DFT results

formula	symmetry	system	observed	theory	remark	result
BaMg₄La	No. 216	-	-	DFT-HSE06	-	volume per atom 31.1 Å^3/atom
FePbF₆	No. 225	-	-	MS-PBEl	-	theoretical bandgap energy 0.00 eV
BaPb2V6O18	C2	-	-	DFT-r2SCAN	-	heat of formation -2.48 eV/atom
CuHg₂AlSe₂S₂	No. 42	-	-	PBEsol+D3(BJ)	-	highest phonon frequency at q = 0 for the cell used in the calculation 419.2 1/cm; alloy formation enthalpy from the I4̄2m parent compounds CuHg₂AlS₄ and CuHg₂AlSe₄ 3.639 meV atom⁻¹
delafossite silver aluminium oxide	No. 166	(101̄0) plane strained biaxially by +1.5%	-	DFT-PBEsol	-	elastic strain energy 5.993 meV atom⁻¹; half-trace of the in-plane stress tensor (compression negative) 5.969 GPa
Cd₂Hg₂ZnS₅	No. 44	-	-	DFT-r2SCAN	-	wavenumber of the lowest-lying optical phonon at the Brillouin zone centre (negative if imaginary) 17.26 1/cm; mean κ_lat (T = 300 K) 1.187 W/(m K); orientation-averaged phonon thermal conductivity at 300 K for isotopically pure material 1.204 W/(m K)
W₂MoS₆	No. 8	-	-	r2SCAN+D3(BJ)	-	heat of formation -1.02 eV/atom
Ca2LaTaO6	R-3	-0.8% biaxial strain in the (0001) plane	-	PBE0	-	theoretical direct band gap 6.423 eV
Zn₅S₃Se₂	No. 8	-	-	BLYP	-	heat of formation -0.80 eV/atom
Cu₂Al₂SeSTe₂	No. 5	-	-	DFT-r2SCAN	doubtful	total (electronic + ionic) dielectric constant 9.6
RbCdLaF₆	No. 149	-	-	DFT-PBEsol	without LO-TO splitting	maximum zone-center phonon frequency (no LO-TO splitting) 419 1/cm
In2BiSb	P-4m2	-	-	WC	-	volume per atom 36.8 Å^3/atom
Cs₂KRbTe₂	No. 115	-	-	DFT-HSE06	-	theoretical bandgap energy 2.57 eV
V₂B₃	No. 63	uniaxial strain ε = +3% along [100]	-	DFT-HSE06	-	theoretical bandgap energy 0.00 eV
In₃Al₂NSb₄	No. 44	-	-	rMS-RPBEl	-	average DOS within approximately ±0.2 eV of the Fermi level 0.076 states/eV per atom
Al₂AsSb	No. 160	uniaxial strain ε = -1% along [112̄0]	-	vdW-DF-cx	-	theoretical direct band gap 0.523 eV
Ti₂TaC₂	No. 15	-	-	MACE-MPA-0 (machine-learned potential)	without LO-TO splitting	maximum zone-center phonon frequency (no LO-TO splitting) 628 1/cm
KRbSrZn₂Se₄	No. 8	-	-	DFT-PBEsol	-	heat of formation -1.17 eV/atom
TiPdAl	No. 194	(0001) plane strained biaxially by +2%	-	DFT-r2SCAN	-	theoretical bandgap energy 0.00 eV
PtCoO2	R-3m	+1.2% biaxial strain in the (0001) plane	-	DFT-HSE06	-	average DOS within approximately ±0.2 eV of the Fermi level 0.059 states/eV per atom; elastic strain energy 4.534 meV atom⁻¹; half-trace of the in-plane stress tensor (compression negative) 5.822 GPa
beryllium telluride (BeTe)	No. 166	-	-	rev-vdW-DF2	-	volume per atom 23.3 Å^3/atom
ScTiPtGa	P4mm	-	-	DFT-HSE06	-	theoretical bandgap energy 0.00 eV
manganese monoboride (MnB)	No. 63	-	MnB (Pnma): volume = 8.59 Å³/atom (300 K, diffraction)	DFT (LDA)	-	volume per atom 7.8 Å^3/atom
ScPt2Al	P63/mmc	-	-	WC	doubtful: it includes the strain energy of another functional's geometry	heat of formation -1.16 eV/atom